First-principles data

Compound	Symmetry	System	Functional	Remark	Result	experiment
GaO$_3$Rh	R$\bar{3}$, rhombohedral	evaluated at temperature T = 300 K	DFT (r2SCAN)	-	phononic part of the thermal conductivity 19 W m-1 K-1; κ$_L$ (isotopically pure) 19 W m-1 K-1; phonon thermal conductivity for a grain size of 100 nm 9.9 W m-1 K-1; phonon thermal diffusivity 6.4 mm²/s; ρc_v 2.99 MJ/(m³ K); heat-capacity-weighted anharmonic phonon linewidth as a percentage of frequency 1.3	-
NiSi	Pmmn, orthorhombic	-	DFT (r2SCAN)	without LO-TO splitting	highest Γ-point phonon frequency 420 cm⁻¹	NiSi (Pnma): highest zone-centre phonon 398 cm⁻¹ (film, Raman scattering at room temperature)
low-temperature monoclinic B$_{12}$H$_{12}$Na$_2$	-	-	DFT (r2SCAN)	-	calculated bandgap 6.0 eV	-
Li3AsO4	Pmn21	at 600 K	DFT (r2SCAN)	-	size of cubic forces relative to harmonic forces in per cent for classical thermal motion 26; 4ph percentage of the scattering rate of heat-carrying modes 10; percentage of κ$_{lat}$ carried by phonon coherences 9	-
ordered AuSe$_{0.5}$S$_{0.5}$	Cm, monoclinic	holes	HSE06 + SOC	-	highest power factor normalised by the relaxation time at 300 K 9.4 ×10¹⁰ W/(m K² s); highest power factor normalised by the relaxation time at 600 K 27 ×10¹⁰ W/(m K² s); highest power factor normalised by the relaxation time at 900 K 48 ×10¹⁰ W/(m K² s)	-
Ga7S10	R32	at 600 K	DFT (r2SCAN)	-	median free path of the heat carriers 86 nm; median velocity of the phonons responsible for heat conduction 2.3 km/s; κ-weighted median phonon relaxation time 30 ps	-
Bi$_2$O$_6$S	C2/c, monoclinic	holes	r2SCAN + SOC	-	highest power factor normalised by the relaxation time at 300 K 9.2 ×10¹⁰ W/(m K² s); highest power factor normalised by the relaxation time at 600 K 18 ×10¹⁰ W/(m K² s); highest power factor normalised by the relaxation time at 900 K 24 ×10¹⁰ W/(m K² s)	-
Mg$_2$O$_7$Ta$_2$	P$\bar{1}$, triclinic	holes	r2SCAN + SOC	-	S (600 K, doping 1e+18 cm⁻³) 796 μV/K; S (600 K, doping 1e+19 cm⁻³) 598 μV/K; S (600 K, doping 1e+20 cm⁻³) 400 μV/K; S (600 K, doping 1e+21 cm⁻³) 210 μV/K	-
CaPtSi	P2$_1$3, cubic	-	PBEsol + SOC	-	phonon energy at which the cumulative resistivity at 77 K reaches 50% of its total 7.9 meV	-
ordered Hg$_{0.25}$Cd$_{0.75}$Te	P$\bar{4}$m2, tetragonal	holes	r2SCAN + SOC	The undoped crystal's own electrons and holes change the coefficient by 10 μV/K or more up to 10¹⁸ per cm³ at 600 K and up to 10¹⁹ at 900 K, and the second set's often at heavier doping and lower temperature too. Those values, of which some even have their sign reversed, hang on the gap, and on giving electrons and holes the same relaxation time. r2SCAN usually makes a gap too narrow. HSE06 gives these bands a gap of 0.84 eV	highest power factor normalised by the relaxation time at 300 K 5.3 ×10¹⁰ W/(m K² s); highest power factor normalised by the relaxation time at 600 K 13 ×10¹⁰ W/(m K² s); highest power factor normalised by the relaxation time at 900 K 22 ×10¹⁰ W/(m K² s)	-
CdGa$_4$SSb$_4$	R3m, rhombohedral	negative charge carriers (e⁻)	HSE06 + SOC	-	S (300 K, doping 1e+18 cm⁻³) -175 μV/K; S (300 K, doping 1e+19 cm⁻³) -61 μV/K; S (300 K, doping 1e+20 cm⁻³) -46 μV/K	-
Ba$_3$Hf$_2$MnO$_9$	P$\bar{3}$m1, trigonal	evaluated at temperature T = 300 K	r2SCAN+U	-	phonon frequency at 50% of cumulative κ$_{lat}$ (grain size 100 nm) 88 cm⁻¹; phonon frequency at 90% of cumulative κ$_{lat}$ (grain size 100 nm) 314 cm⁻¹	-
calcium tantalum oxynitride (CaTaO2N)	No. 26	conduction-band electrons	r2SCAN + SOC	-	S (300 K, doping 1e+18 cm⁻³) -478 μV/K; S (300 K, doping 1e+19 cm⁻³) -285 μV/K; S (300 K, doping 1e+20 cm⁻³) -134 μV/K; S (300 K, doping 1e+21 cm⁻³) -76 μV/K	-
CaF$_6$Sn	R$\bar{3}$, rhombohedral	evaluated at temperature T = 300 K	DFT (r2SCAN)	-	phononic part of the thermal conductivity 1.3 W m-1 K-1; κ$_L$ (isotopically pure) 1.3 W m-1 K-1; phonon thermal conductivity for a grain size of 100 nm 1.2 W m-1 K-1; phonon thermal diffusivity 0.65 mm²/s; ρc_v 2.04 MJ/(m³ K); heat-capacity-weighted anharmonic phonon linewidth as a percentage of frequency 7.5	-
ordered In$_{0.2}$Ga$_{0.8}$Sb	R3m, rhombohedral	-	HSE06 + SOC	-	undoped electrical conductivity over relaxation time along the a axis at 300 K 0.0067 ×10¹⁸ per Ω m s; undoped electrical conductivity over relaxation time along the a axis at 600 K 0.18 ×10¹⁸ per Ω m s; undoped electrical conductivity over relaxation time along the a axis at 900 K 0.75 ×10¹⁸ per Ω m s; σ$_c$/τ (undoped, 300 K) 0.0049 ×10¹⁸ per Ω m s; σ$_c$/τ (undoped, 600 K) 0.12 ×10¹⁸ per Ω m s; σ$_c$/τ (undoped, 900 K) 0.37 ×10¹⁸ per Ω m s	-
Al$_{13}$Ba$_7$	P$\bar{3}$m1, trigonal	-	DFT (r2SCAN)	In frozen waves, with the same functional and other k-points, the mode nearest to the one at 6i cm⁻¹ lies at 21i, so that frequency is doubtful	wavenumber shift per unit pressure of the highest-lying mode 10.0 cm-1/GPa; mode Grüneisen parameter γ of the highest optical phonon 1.26; lowest mode gamma of vibrations at 50 cm-1 or higher 0.8; elastic bulk modulus 39 GPa	-
F$_6$MnNiZn	P$\bar{3}$1c, trigonal	evaluated at temperature T = 300 K	r2SCAN+U	-	phonon frequency at 50% of cumulative κ$_{lat}$ (grain size 100 nm) 76 cm⁻¹; phonon frequency at 90% of cumulative κ$_{lat}$ (grain size 100 nm) 186 cm⁻¹	-
ordered Mg$_{0.25}$Cd$_{0.75}$Te	Amm2, orthorhombic	negative charge carriers (e⁻)	HSE06 + SOC	-	S (900 K, doping 1e+18 cm⁻³) -374 μV/K; S (900 K, doping 1e+19 cm⁻³) -189 μV/K; S (900 K, doping 1e+20 cm⁻³) -68 μV/K	-
BaHo2O4	Pnma	at 300 K	DFT (r2SCAN)	-	phononic part of the thermal conductivity 6.2 W m-1 K-1; κ$_L$ (isotopically pure) 6.3 W m-1 K-1; phonon thermal conductivity for a grain size of 100 nm 4.2 W m-1 K-1; phonon thermal diffusivity 2.7 mm²/s; ρc_v 2.30 MJ/(m³ K); heat-capacity-weighted anharmonic phonon linewidth as a percentage of frequency 2.2	-
PrFeO3	Pnma	-	r2SCAN+U	-	volume 12 A^3/atom	volume 11.90 Å³/atom (diffraction)
AsO$_5$Sb	P2$_1$2$_1$2$_1$, orthorhombic	holes	HSE06 + SOC	The holes are so heavy that they may hop rather than move in bands, which the calculation assumes	S (600 K, doping 1e+18 cm⁻³) 793 μV/K; S (600 K, doping 1e+19 cm⁻³) 595 μV/K; S (600 K, doping 1e+20 cm⁻³) 396 μV/K; S (600 K, doping 1e+21 cm⁻³) 192 μV/K	-
AlPSe$_4$	P$\bar{4}$2c, tetragonal	-	r2SCAN+rVV10	-	mean onsite force constant of the aluminum atoms 177 N/m; mean onsite force constant of the phosphorus atoms 286 N/m; mean onsite force constant of the selenium atoms 136 N/m	-
ilmenite-type LiTaO3	R-3	-	DFT (r2SCAN)	-	optical permittivity ε$_{opt}$ 3.88; ionic permittivity 15.4; optical index n 1.97; optical anisotropy Δn 0.324; sub-bandgap reflectance 0.107; α$_e$ 6.53 Å³ per formula unit	LiTaO3 (R3c): electronic permittivity 4.75 (single crystal, at 500 nm, along c, square of index near 500 nm, not long-wavelength limit), refractive index 2.18 (single crystal, at 633 nm, listed as n0), size of the birefringence 0.006 (single crystal, at 589 nm)
C$_6$K$_2$N$_6$Pt	P$\bar{3}$1m, trigonal	-	DFT (r2SCAN)	-	ω$_{max}$ 2279 cm⁻¹; mean phonon frequency 524 cm⁻¹; Debye temperature θ$_D$ from the average phonon frequency 1006 K; largest phonon DOS gap 1741 cm⁻¹; phonon zero-point energy E$_{ZP}$ 97.5 meV/atom; specific heat at constant volume at 298 K 0.641 J g⁻¹ K⁻¹	-